{"formula": "C14 HfAl2", "sg": "P6_3/mmc", "xc": "rev-vdW-DF2", "enthalpy of formation [eV atom⁻¹]": -0.44}
{"formula": "LiN3", "sg": "C2/m", "xc": "BLYP", "cell volume per atom [Å3/atom]": 11.8}
{"formula": "rocksalt lead(II) selenide", "observed": "a = 6.15 Å (300 K)", "xc": "r²SCAN", "length of lattice vector a [Å]": 6.175}
{"formula": "bcc chromium metal", "observed": "a = 2.88 Å", "xc": "vdW-DF-cx", "length of lattice vector a [Å]": 2.826}
{"formula": "La3CuO2S3", "sg": "Pnma", "observed": "volume = 19.20 Å³/atom (diffraction)", "xc": "PBEsol", "cell volume per atom [Å3/atom]": 18.6}
{"formula": "L12 ZrRh3", "xc": "r²SCANh", "elastic tensor component C33 [GPa]": 370, "elastic tensor component C44 [GPa]": 161, "elastic tensor component C66 [GPa]": 161}
{"formula": "MnGeAs2", "sg": "I-42d", "case": "on the r2SCAN structure", "xc": "HISS", "calculated smallest valence-to-conduction band separation at the same k-point [eV]": 2.25}
{"formula": "BaTe4O9", "sg": "C2/c", "xc": "RPBE", "length of lattice vector a [Å]": 21.054, "lattice parameter b [Å]": 4.751, "c [Å]": 23.898, "β [°]": 112.28}